## ordered In0.5Al0.5Sb (R3m)
DFT (PBEsol) results
mean atomic volume: 31.9 A^3/atom

## ordered Sn0.5Ge0.5Se0.5Te0.5 (Pm)
DFT (LDA) results
theoretical bandgap: 0.23 eV

## AlB3P4 (P-43m)
GFN1-xTB (tight binding) results
mean atomic volume: 14.3 A^3/atom

## rhodium
rSCAN results
mean atomic volume: 13.9 A^3/atom
measured: volume 13.75 Å³/atom (diffraction)

## Li2ZrWO6 (R3), biaxial ε_∥ = -0.5%, (0001) plane
DFT (PBEsol) results
remark: doubtful: the result may have an error that comes from the set-up or the analysis
electron band mass: 1.25 mₑ

## LaNiZn2 (Cmmm)
MACE-MPA-0 (machine-learned potential) results
frequency of the lowest Γ-point optical mode (negative values denote imaginary frequencies): 53.67 1/cm

## hexagonal diamond silicon, biaxial ε_∥ = +3%, (0001) plane
DFT (LDA) results
remark: doubtful: the gap is so narrow that the bands may be inverted
hole conductivity effective mass (directional harmonic mean): 0.237 mₑ
measured: unstrained Si (Fd-3m): hole mass 0.49 m_e (300 K)

## rock-salt zinc oxide, biaxial ε_∥ = +3%, (001) plane
DFT (PBE) results
strain energy E_s: 8.567 meV/atom
mean in-plane stress σ_∥ (positive = tensile): 4.265 GPa